Computed values

DFT (LDA) run on MoSeTe (Cm, No. 8), 2D form, 2-layer slab (remark: doubtful) finished: VBM depth below vacuum = 4.37 eV
DFT-HSE06 run on HfPbS3 (Pnma, No. 62), (010) facet, 5.7 Å thin film finished: VBM depth below vacuum = 6.37 eV
HSE06@PBE run on InGaN2 (P3m1), (11-20) surface, 5.0 Å film finished: VBM depth below vacuum = 6.12 eV
DFT-PBEsol run on TiO, (11-20)-oriented film, approx. thickness 8 Å, Si instead of the outermost Ti finished: VBM depth below vacuum = 4.18 eV
DFT-r2SCAN run on Pt3Se4S2, 2D form finished: VBM depth below vacuum = 6.18 eV
SCAN run on ordered InSe0.5S0.5 (R3m, No. 160), 2D form, 4-layer slab (remark: doubtful) finished: VBM depth below vacuum = 5.55 eV
r2SCAN+D3(BJ) run on ordered InTe0.5Se0.5 (P3m1, No. 156), 2D form, 3-layer slab (remark: doubtful) finished: VBM depth below vacuum = 5.55 eV
r2SCAN+rVV10 run on Zn2AsBr (R3m), (11-20) surface, 6.1 Å film finished: VBM depth below vacuum = 5.66 eV
DFT-PBEsol run on AlGaS3 (C2/m, No. 12), (001) facet, 13.5 Å thin film finished: VBM depth below vacuum = 6.50 eV
DFT-PBEsol run on Al4C2Si, (11-20) film, about 7 Å thick (on the ordered crystal's own axes), with Sn for the outermost Si finished: VBM depth below vacuum = 4.14 eV
vdW-DF run on WS2 (P63/mmc, No. 194), 2D form, 1-layer-thick film finished: VBM depth below vacuum = 5.93 eV; vs lab value: WS2 (R3m): ionisation energy 5.74 eV (film, 1 layer)
DFT-PBE run on ordered Ge0.5Si0.5O2 (Pmn21, No. 31), (100) facet, 8.4 Å thin film finished: VBM depth below vacuum = 6.76 eV
DFT (LDA) run on AlYN2 (R-3m, No. 166), (11-20) facet, 8.0 Å thin film finished: VBM depth below vacuum = 3.41 eV
optB88-vdW run on SnZrHfSe5S, 2D form finished: VBM depth below vacuum = 6.02 eV
HSE06@PBE run on γ-GaSe (R3m), sheet, 2 layers finished: VBM depth below vacuum = 5.87 eV; vs lab value: GaSe (P-6m2): ionisation energy 5.4 eV (ultraviolet photoemission in ultrahigh vacuum)
HSE06@PBE run on AlBN2, 2D form finished: VBM depth below vacuum = 6.29 eV
HSE06@PBE run on wurtzite GaAs, (11-20) facet, 6.0 Å thin film finished: VBM depth below vacuum = 5.68 eV; vs lab value: GaAs (F-43m): ionisation energy 5.5 eV (sum of gap and electron affinity)
PW91 run on Sc2O3 (C2/m, No. 12), (100) facet, 11.3 Å thin film finished: VBM depth below vacuum = 6.54 eV
HSEsol run on BeNaAs (P63/mmc, No. 194), (11-20) facet, 5.7 Å thin film finished: VBM depth below vacuum = 4.95 eV
DFT-PBEsol run on TaScO4 (P-1, No. 2), (010) facet, 5.1 Å thin film finished: VBM depth below vacuum = 3.90 eV
rev-vdW-DF2 run on 10H-PbI2, 2D form, 3-layer slab finished: VBM depth below vacuum = 6.37 eV
DFT-r2SCAN run on ordered ZnS0.6Te0.4 (C2, No. 5), (100) facet, 4.5 Å thin film finished: VBM depth below vacuum = 6.16 eV
DFT-r2SCAN run on NbAlO4 (Pbcn, No. 60), (010) facet, 5.6 Å thin film finished: VBM depth below vacuum = 7.76 eV
DFT-PBE run on GaS, In substituting for Ga in a sheet, 1 in 18 finished: VBM depth below vacuum = 6.24 eV
DFT-PBEsol run on ordered Ge0.25Si0.75 (R3m, No. 160), (11-20) facet, 11.6 Å slab, dangling bonds saturated with H finished: VBM depth below vacuum = 4.53 eV
optB88-vdW run on MoWS2Se2 (Cm, No. 8), 2D form, 1-layer-thick film finished: VBM depth below vacuum = 5.72 eV
DFT-PBE run on ordered Zr0.5Ti0.5O2 (P21212, No. 18), (001) facet, 11.4 Å thin film finished: VBM depth below vacuum = 4.69 eV
DFT-HSE06 run on Si2N2O (Cmc21), (110) surface, 9.4 Å film finished: VBM depth below vacuum = 7.66 eV
HSE06@PBE run on Mg3H2Cl4 (I4/mmm, No. 139), (100) facet, 7.3 Å thin film finished: VBM depth below vacuum = 8.27 eV
HSE06@PBE run on ordered Si0.5Ge0.5 (Pmma, No. 51), (100) facet, 11.9 Å slab, dangling bonds saturated with H finished: VBM depth below vacuum = 4.84 eV
DFT-PBEsol run on NaLiSe (F-43m), (110) surface, 4.6 Å film (remark: doubtful: the cells may differ in a second way, such as a distortion that only some of them made, so their differences needn't come from the stated change) finished: VBM depth below vacuum = 4.34 eV
PBE+D3(BJ) run on wurtzite CdS, (10-10) facet, 14.3 Å thin film finished: VBM depth below vacuum = 6.04 eV; vs lab value: CdS (P63mc): ionisation energy 7.21 eV